Simulation summary

Compound	Symmetry	Case	Functional	Result	observed
NaLaHf₂O₆	I4̄2m, no. 121	(110) biaxial strain, ε = +1%	DFT-PBE	calculated band-gap energy 3.87 eV	-
wurtzite aluminum arsenide	-	(0001) biaxial strain, ε = -3%	DFT-PBEsol	mean atomic volume 21.9 Å^3/atom	unstrained AlAs (F-43m): volume 22.67 Å³/atom (diffraction)
Ta₂WPtSi₄	Pm, no. 6	-	DFT-PBEsol	density of states within about 0.2 eV of the Fermi energy 0.586 states/eV per atom	-
YGa₂N₃	P3m1, no. 156	-	DFT (LDA)	mean atomic volume 13.2 Å^3/atom	-